DFT results

DFT (PBE) gives the (11-20) surface of NaNbO3 (space group R3c) (5.4 Å film) an ionization potential of 5.59 eV. PBE+D3 predicts that a (11-20) slab of In5Sb4Bi (space group R3m) (film thickness 4.6 Å) has an ionization potential of 4.55 eV. r2SCAN+D3(BJ) predicts that a nanosheet of 2H-SnS2 (1L) has an ionization potential of 7.09 eV. Experiment gives SnS2 (P-3m1) an ionisation energy of 6.54 eV. rev-vdW-DF2 predicts that a sheet of alpha-GeSe (space group Pnma) (2 layers) has an ionization potential of 4.72 eV. As measured, GeSe (orthorhombic layered, Pnma) has an ionisation energy of 5.48 eV (XPS). LAK predicts that a (001) slab of perovskite CdSnO3 (film thickness 8.3 Å) has an ionization potential of 6.92 eV. HSE06@PBE gives a (11-20) slab of ordered CdSe0.5Te0.5 (space group R3m) (film thickness 8.9 Å) an ionization potential of 5.91 eV. DFT (PBEsol) predicts that the (100) surface of ZrTiO4 (space group C2/m) (12.2 Å film) has an ionization potential of 7.19 eV. DFT (PBEsol) gives a (10-10) slab of AlN (film thickness 10.8 Å) an ionization potential of 5.73 eV. Measurements on AlN (P63mc) find an ionisation energy of 9.5 eV (air-exposed epitaxial film, unchanged after sputter and anneal, synchrotron ARUPS). HSE03 predicts that a nanosheet of MoAsF (space group R3m) (2L) (remark: doubtful) has an ionization potential of 6.17 eV. DFT (r2SCAN) gives a (111) slab of Ge (H-passivated thin film, t = 16.3 Å) an ionization potential of 4.49 eV. DFT (LDA) gives a (11-20) slab of CdZrCSe (space group P3m1) (film thickness 4.0 Å) an ionization potential of 4.19 eV. HSE06@PBE predicts that a (11-20) slab of PbZnS2 (space group R3m) (film thickness 7.8 Å) has an ionization potential of 5.70 eV. DFT (PBEsol) gives a (100) slab of GaNbO4 (space group C2/m) (film thickness 11.9 Å) an ionization potential of 7.72 eV. r2SCAN+D3(BJ) predicts that a sheet of Sn3S2Se4 (space group C2/m) (1 layer) has an ionization potential of 6.54 eV. DFT (PBE) predicts that a (11-20) slab of Ag2Cu3Cl4Br (space group R3m) (film thickness 5.9 Å) has an ionization potential of 5.52 eV. WC predicts that a (110) slab of α-CuInSe2 (film thickness 4.1 Å) has an ionization potential of 5.14 eV. Experiment gives CuInSe2 (I-42d) an ionisation energy of 5.65 eV (single crystal, (011) face, photoelectron spectroscopy).